Calculated properties

revPBE run on Cs₂AgBiBr₆ [Fm3̄m] (remark: without LO-TO splitting) finished: highest optical phonon frequency at Γ = 149 cm-1; vs experimental value: highest zone-centre phonon = 177.3 cm⁻¹ (single crystal, multi-wavelength Raman spectroscopy)
MS2 run on α-Tb finished: isotropic modulus of rigidity = 25.4 GPa, isotropic Young's modulus = 63.2 GPa, ν (polycrystalline) = 0.243, elastic constant C11 = 73.1 GPa, elastic constant C12 = 20.5 GPa, elastic constant C13 = 24.0 GPa; vs experimental value: shear modulus = 22.8 GPa (hcp), Young's modulus = 57.47 GPa, Poisson's ratio = 0.261 (derived from other measured elastic data), C11 = 69.2 GPa (single crystal), C12 = 24.98 GPa (α, close-packed hexagonal, single crystal, 300 K), C13 = 22.99 GPa (single crystal, 295 K, ultrasonic pulse superposition)
HSE06+D3 run on Bi₂Ge₃O₉ [P6₃/m] finished: length of lattice vector a = 6.955 Å, cell parameter along the c axis = 9.799 Å; vs experimental value: a = 7.006, c = 9.786 Å (diffraction)
G0W0@r²SCAN run on LiInS₂ [Pna2₁], r2SCAN-optimized structure finished: calculated E_g = 3.94 eV; vs experimental value: band gap = 3.59 eV (298 K)
vdW-DF2 run on hauerite (MnS2) [Pa-3] finished: elastic constant C33 = 90.1 GPa, elastic constant C44 = 32.9 GPa, elastic constant C66 = 32.9 GPa
r²SCAN+D4 run on USi2 [I41/amd] finished: heat of formation = -0.42 eV/atom; vs experimental value: formation enthalpy = -129.7 kJ/mol (tetragonal, 298 K)
RPBE run on green phase BaTm₂CuO₅ finished: electronic part of the relative permittivity (ε_el) = 6.13
optB86b-vdW run on Ru₂MnGe [Fm3̄m] finished: heat of formation = -0.25 eV/atom
HSE06+D3 run on Rb3Ta2AsS11 [Cc] finished: calculated smallest valence-to-conduction band separation at the same k-point = 2.86 eV; vs experimental value: optical gap = 2.21 eV (powder, electronic absorption spectroscopy)
HSE06+D3 run on omeiite (OsAs2) [Pnnm] finished: calculated smallest valence-to-conduction band separation at the same k-point = 1.67 eV
DFT-r2SCAN run on EuGa2Se4 [Fddd] finished: atomization energy per atom = 3.78 eV/atom
DFT-r2SCAN run on Ru₂Si₃ [Pbcn] finished: calculated smallest valence-to-conduction band separation at the same k-point = 0.66 eV; vs experimental value: band gap = 1.04 eV (orthorhombic, single crystal)